Calculated properties

| compound | symmetry | system | theory | result | experiment |
|---|---|---|---|---|---|
| Li2MgI4 | Cmmm, #65 | neutral vacancy on the lithium sublattice (VLi), 42-atom supercell | HSE06+SOC | theoretical max. energy gap near E_F 3.674 eV | - |
| hexagonal diamond Si | - | substitutional sodium dopant (NaSi), 1-in-36 replacement | HSE06 | theoretical max. energy gap near E_F 0.279 eV; theoretical gap between the highest occupied and lowest unoccupied levels 0.000 eV | undoped Si (4-layer polytype, P63/mmc): band gap = 1.2 eV (optical transmission) |